Computed values

formula, symmetry, system, method, result, measured
Ge₃Ti₅Zr, Amm2, -, r2SCAN meta-GGA, ΔEf -0.63 eV per atom, -
In3Te2, R-3m, "(11-20) surface, 8.6 Å film", vdW-DF3-opt1, density of states N(E) averaged over approximately EF ± 0.2 eV 0.389 states/eV per atom, -
ScNiSi, Imma, -, PBEsol+DMFT, largest persistent d-electron local moment in the paramagnet 0.057 μ_B; max. d-shell μ_inst 1.014 μ_B; mass enhancement m*/m 1.100, -
Ca₂N₂Zn, I4/mmm, -, TPSS, computed direct band gap 1.013 eV, "smallest direct gap = 1.9 eV (crystalline Ca2N2Zn, powder)"